First-principles data

[PBEsol] WOF4 in P-1 (remark: it relaxed far from the starting structure): formation energy from the elements = -2.59 eV atom⁻¹; vs lab value: WOF4 (monoclinic, C2/m): formation enthalpy -1394.5 kJ/mol (298 K)
[B3LYP] orthoferrite TbFeO3: V/N = 11.6 Å³ per atom; vs lab value: volume 11.39 Å³/atom (diffraction)
[HISS] stibnite Sb2S3, geometry: r2SCAN-rVV10: calculated bandgap = 2.06 eV; vs lab value: band gap 1.72 eV (stibnite)
[LC-ωPBE] chalcopyrite CuGaSe2, using the r²SCAN-relaxed structure: calculated minimum direct band gap = 5.81 eV; vs lab value: band gap 1.67 eV (chalcopyrite)
[rVV10] monoclinic B2S3 in P21/c: V/N = 19.7 Å³ per atom; vs lab value: volume 20.04 Å³/atom (diffraction)
[G0W0@HSE06] antifluorite Mg2Pb, using the r²SCAN-relaxed structure: calculated bandgap = 0.38 eV
[optB88-vdW] Fe2TiO4 in Imma: formation energy from the elements = -2.08 eV atom⁻¹; vs lab value: Fe2TiO4 (spinel, Fd-3m): formation enthalpy -2.21 eV/atom (298 K)
[optB88-vdW] fcc Ca in Fm-3m: bulk elastic modulus = 17 GPa; vs lab value: bulk modulus 17.2 GPa
[vdW-DF3-opt2] Heusler Ni2TiGa: unit-cell parameter a = 5.850 Å; vs lab value: a = 5.88 Å (diffraction)
[PBE0] Ba2ZnSi2O7 in C2/c: calculated minimum direct band gap = 6.79 eV
[r2SCAN] KEuPSe4 in P2_1/m: magnetization M = 1.00 μB/atom
[vdW-DF-cx] scheelite-type BaMoO4 in I4_1/a: V/N = 16.5 Å³ per atom; vs lab value: volume 16.67 Å³/atom (298 K, diffraction)
[vdW-DF3-opt2] L12 Fe3Pt: formation energy from the elements = -0.05 eV atom⁻¹
[HSE06+D3] Cs2Hg3S4 in Ibam: V/N = 28.2 Å³ per atom; vs lab value: volume 29.19 Å³/atom (293 K, diffraction)
[PBEsol] L21 Co2MnGe: V/N = 11.3 Å³ per atom
[G0W0@r²SCAN, plus r²SCAN's shift by spin-orbit coupling] cubic SrF2 in Fm-3m, using the r²SCAN-relaxed structure: calculated minimum direct band gap = 11.17 eV